Task: estimate the r2SCAN result for RuAl2 (space group Pnma).
Answer: energy of formation -0.7 eV per atom

Task: estimate the rVV10 result for CrGeO3 (space group Pmma) (spins ferromagnetic).
Answer: energy of formation -1.6 eV per atom

Task: estimate the r²SCAN+D3(BJ) result for C24H18NPS (space group P-1) (pressure: 2 GPa).
Answer: calculated band gap 2.9 eV

Q: What does r2SCAN give for PbTiS3 (space group Pm-3m)?
A: The reflectance at 589 nm is 53.04 %, the refractive index at 589 nm is 3.445, the extinction coefficient at 589 nm is 3.096, the refractive index at 193 nm is 0.889 and the extinction coefficient at 193 nm is 1.846.

Q: What does PBEsol give for Cs4CdZnGe2 (space group C2/m)?
A: The volume is 38 Å³ per atom.

Task: estimate the r2SCAN result for Sr2Au3Ag4 (space group Fmmm) (ε_[001] = -1.5%, uniaxial).
Answer: density of states within about 0.2 eV of the Fermi level 0.332 states/eV per atom, energy relative to the unstrained cell 1.112 meV/atom and uniaxial stress, positive in tension -1.230 GPa

Q: What does PET-OMat-S (machine-learned potential) give for HfTiCoIn (space group P4mm) (remark: without LO-TO splitting)?
A: The top optical phonon is 214 cm⁻¹.

Task: estimate the AM05+U+SOC result for Au2ZnO4 (space group Fd-3m) (remark: doubtful: a missing or small moment may come from starting with too little spin, or none).
Answer: density of states within about 0.4 eV of the Fermi level 1.083 states/eV per atom

Q: What does PBEsol give for Ca2BiTaO6 (space group Amm2)?
A: The calculated smallest direct gap is 3.398 eV.

Q: What does HSE06+D3 give for GeH3Cl (space group Cmc2_1) (pressure: 3 GPa)?
A: The calculated band gap is 5.9 eV.

Task: estimate the HSE06 result for FeMn2S4 (space group C2/m) (remark: doubtful: the cell isn't fully relaxed).
Answer: volume 17 Å³ per atom

Q: What does PBEsol give for CrMo2Si2C5 (space group P3m1)?
A: The reflectance at 589 nm is 41.71 %, the refractive index at 589 nm is 2.780, the extinction coefficient at 589 nm is 2.188, the refractive index at 193 nm is 1.862 and the extinction coefficient at 193 nm is 1.754.

Task: estimate the rev-vdW-DF2 result for HfTaSnTe6 (space group P3m1).
Answer: volume 30 Å³ per atom

Q: What does PBEsol+DMFT give for La2Fe2O3S2 (space group I4/mmm) (ε_[110] = +1.2%, uniaxial)?
A: The calculated band gap is 2.2 eV.

Q: What does PBEsol give for MoRhCoCu (space group F-43m) (remark: not the ground state)?
A: The lowest optical phonon at the zone centre (negative if imaginary) is 166.4 cm⁻¹.

Q: What does r2SCAN give for Ni7Cu2 (space group C2/m) (lattice parameters set to Pd7Cu2 values)?
A: The net moment is 0.6 μB per atom.

Task: estimate the r²SCAN+rVV10 result for BiGe6As (space group R3m) (remark: doubtful).
Answer: density of states within about 0.2 eV of the Fermi level 0.483 states/eV per atom

Q: What does HSE06 give for TaNbVN3 (space group P3m1)?
A: The calculated band gap is 0.0 eV.

Q: What does r²SCAN-L give for β-Cr2N (space group P-31m) (+2% uniaxial strain along [1-100])?
A: The density of states within about 0.2 eV of the Fermi level is 1.080 states/eV per atom, the energy relative to the unstrained cell is 3.329 meV/atom and the uniaxial stress, positive in tension is 6.307 GPa.

Q: What does LDA give for AgBiTe2 (space group R-3m) (started as P-3m1) (remark: doubtful)?
A: The energy relative to the R-3m structure is -5.69 meV/atom.

Task: estimate the PBEsol+DMFT result for NbNi7 (space group Fm-3m).
Answer: largest lasting moment of a d shell in the paramagnet 0.352 μB, largest instantaneous moment of a d shell 1.744 μB and mass enhancement of the quasiparticles 1.779

Q: What does LDA+SOC give for TaAu (space group P4/mmm)?
A: The calculated band gap is 0.0 eV.

Q: What does TPSS give for BaPdO3 (space group P63/mmc) (remark: doubtful)?
A: The hole mass (harmonic mean over directions) is 2.800 m_e.

Task: estimate the SevenNet-0 (machine-learned potential) result for NiPtIr6 (space group P4/nmm).
Answer: shear modulus (Hill average) 65.18 GPa, Young's modulus (Hill average) 182.6 GPa, elastic constant C11 358.6 GPa, elastic constant C12 284.3 GPa, elastic constant C13 278.6 GPa and elastic constant C33 364.7 GPa

Q: What does GFN1-xTB (tight binding) give for diamond cubic Si (space group Fd-3m)?
A: The volume is 22 Å³ per atom.
As measured, it has a volume of 20.02 Å³/atom (298 K, diffraction).

Q: What does TASK give for Al2MoO6 (space group P-31m)?
A: The calculated band gap is 2.3 eV.

Q: What does HSE06 give for CaLaAgS2Se (space group Cmcm) (lattice parameters set to PbLaAgS2Se values)?
A: The mean distance to the nearest neighbour is 2.684 Å and the mean distance from the Ca site to its 8 nearest neighbours is 3.183 Å.

Task: estimate the GFN1-xTB (tight binding) result for In3PAs2 (space group Imm2) (biaxial ε∥ = +0.8%, (001) plane).
Answer: energy relative to the unstrained cell 0.579 meV/atom and mean in-plane stress, positive in tension 0.424 GPa

Task: estimate the MS1 result for CsScMnBr6 (space group P312).
Answer: net moment 0.6 μB per atom

Q: What does MACE-MPA-0 (machine-learned potential) give for NiGe3S4 (space group Pmmm)?
A: The volume is 18 Å³ per atom.

Task: estimate the PBEsol result for SnGe8Si3 (space group P3m1).
Answer: calculated band gap 0.0 eV

Q: What does TASK give for enargite-type Cu3PSe4?
A: The calculated band gap is 0.7 eV.
As measured, Cu3PSe4 (Pmn21) has a band gap of 1.35 eV (optical band gap).